CdNaAs (P4/nmm), compare: structure | GGA-PBEsol | V_PBEsol 23.14 A^3/atom | PBEsol formation energy -0.353 eV atom⁻¹ [experimental value: CdNaAs (Pnma): volume = 22.71 Å³/atom (diffraction)]